crystal & symmetry & system & theory & remark & result & experiment \\
\hline
(11$\bar{2}$0)-oriented Hf$_4$GaAsN$_2$ surface & No. 187 & 4.9 Å film & DFT (PBEsol) & - & density of states within about 0.2 eV of the Fermi level 0.493 states/eV per atom & - \\
K$_2$PtC$_6$N$_6$ & No. 162 & - & hybrid DFT (HSE06) & - & lattice constant a 7.455 Å; lattice constant c 6.762 Å & a = 7.393, c = 6.661 Å (296 K, diffraction) \\
Co$_2$CuAgAl$_4$ & No. 21 & - & hybrid DFT (HSE06) & - & calculated band gap 0.00 eV & - \\
YScN$_2$ & No. 141 & - & DFT (PBEsol) & - & volume 12.8 Å³ per atom & - \\
(100)-oriented BeCd$_3$Te$_4$ surface & No. 121 & 12.5 Å film & HSEsol & - & calculated band gap 1.44 eV & - \\
(110)-oriented LaTl$_5$Te$_4$ surface & No. 12 & 8.9 Å film & HSE12 & - & calculated band gap 1.84 eV & - \\
TlCuPSe$_3$ & No. 14 & indium substituting for thallium (In$_\text{Tl}$), 1 in 8 & DFT-LDA & doubtful: it includes the strain energy of another functional's geometry & substitution energy 0.21 eV & - \\
Au$_2$In & No. 36 & - & DFT-LDA & - & density of states within about 0.4 eV of the Fermi level 0.303 states/eV per atom & - \\